DFT results

Calculations on Na₃LaH₂O₂ [R3̄m] (element: Na, temperature: 600, vacancies: 2) with PET-MAD, by classical dynamics yield an Arrhenius activation energy of sodium diffusivity with 2% of sodium sites unoccupied from MD simulations using a foundation potential of 0.40 eV.
Calculations on Mg₂BiI [I4̄2d] with r2SCAN yield a theoretical density of 4.26 g/cm³, a formation energy with respect to competing phases of 136 meV atom⁻¹ and a cohesive energy per atom of 2.27 eV per atom.
With r2SCAN, we obtain for Ba₂ScSbO₆ [Fm3̄m] a hydrogenic donor binding energy of 28.25 meV, an aB* of a hydrogen-like donor of 12.4 Å and an ε_static (point-charge screening) of 20.2.
Calculations on 4H-SiC, doped with 10^18.3 cm⁻³ Al, grown at 1700 °C with anion share 1 and 10^−1 bar of hydrogen, annealed at 1200 °C with HSE06 defect energies in mass action (remark: hydrogen from H2 or its compound with the anion, whichever gives it the lower chemical potential; in holes, at the solubility limit) yield a doping limit in cm⁻³ (log10) of 18.47.
Calculations on rubidium hexafluorobismuthate (RbBiF₆) [R3̄] with HSE06 yield a theoretical band gap Eg of 5.3 eV.
With HSE06, we obtain for strontium hydroxide (Sr(OH)₂) [Pnma] a theoretical band gap Eg of 6.0 eV.
With PBE, we obtain for Co2P-type MnFeP a theoretical density of 6.98 g/cm³, a formation energy with respect to competing phases of -27 meV atom⁻¹, a cohesive energy per atom of 4.66 eV per atom and an electronic density of states at the Fermi level N(EF) of 0.87 per eV per atom.
With VASP (PBEsol), we obtain for Si grown at 750 °C and doped with B to 10^17.9 cm⁻³ a log10 p (cm^-3) of 17.86, an acceptor level measured from the valence-band edge of 0.0263 eV, a base-10 logarithm of the equilibrium solubility in cm⁻³ of 19.32 and a μ − μ_sat of -0.362 eV.
Calculations on ZnGaF5 [C2/c] with r2SCAN yield a net magnetic moment μ of 0.0 Bohr magnetons per atom.
Calculations on Sr2TiGeO6 [Fm-3m] with r2SCAN yield a net magnetic moment μ of 0.0 Bohr magnetons per atom.
Calculations on BaTh₄N₅ [P4/nmm] with r2SCAN+rVV10 yield a heat of formation of -1.6 eV per atom.
With r2SCAN+rVV10, we obtain for the (0 0 1) surface plane of Li₃TcO₅ [C2/m] (another termination) a surface energy of 0.5 J/m².
With r2SCAN+D4, we obtain for LiBiO₂ [Ibam] a theoretical density of 7.30 g/cm³ and a formation energy with respect to competing phases of -16 meV atom⁻¹.
Calculations on H at an interstitial site (Hᵢ) in Dy₅Pd₂Bi [I4/mcm] with r2SCAN (remark: 4f moments left out) yield a H binding energy (one added atom) of 1.09 eV, a lattice volume expansion due to a single hydrogen interstitial of 0.8 Å³ and a ΔM_tot of the cell on adding one H atom of 0.00 μB.
Calculations on ScAlGe [Cmcm] with r2SCAN yield a theoretical density of 4.48 g/cm³, a formation energy with respect to competing phases of -25 meV atom⁻¹, a cohesive energy per atom of 4.47 eV per atom and an electronic density of states at the Fermi level N(EF) of 0.31 per eV per atom.
Calculations on yttrium orthoaluminate (YAlO₃) [R3̄c] with r2SCAN yield a net magnetic moment μ of 0.0 Bohr magnetons per atom.
Calculations on the (1 5 0) surface plane of CaAg [Cmcm] with r2SCAN yield a surface energy of 0.7 J/m².
With our DFT code (PBE), we obtain for HfN/AlN (14 ML)/GaN at −2.4% strain with In in channel layer 4 (remark: planes in order from the GaN) a sheet carrier concentration of 39.1 10¹²/cm², an average barrier height of 1.46 eV, a minimum intralayer buckling δ_min of the nitride planes of 0.60 Å, a 2D electron gas depth of 8.00 Å and an energy splitting between quantized subbands of 1.14 eV.
Calculations on Si: the Si(001) surface with 2 As and 4 H added, structure c9eaf5 with our DFT code (PBEsol) yield an energy referenced to the starting point of -2.47 eV.
With r2SCAN, we obtain for Li₃AgO₂ [Iba2] a high-frequency dielectric constant ε∞ (r2SCAN) of 4.33.
Calculations on hafnium germanate (HfGeO₄) [I4₁/amd] with r2SCAN yield a theoretical band gap Eg of 5.0 eV.
Calculations on Na₄B₂O₅ [C2/c] with r2SCAN yield an atomic volume of 13 Å³ per atom. In the lab, it shows a volume of 11.42 Å³/atom (diffraction).
Calculations on the (1 0 0) surface plane of Cs₂Li₅Pt₁₀ [Amm2] with r2SCAN yield a surface energy of 0.3 J/m².
Calculations on Li₃Te₂ [P4/nmm] with r2SCAN yield an atomic volume of 24 Å³ per atom.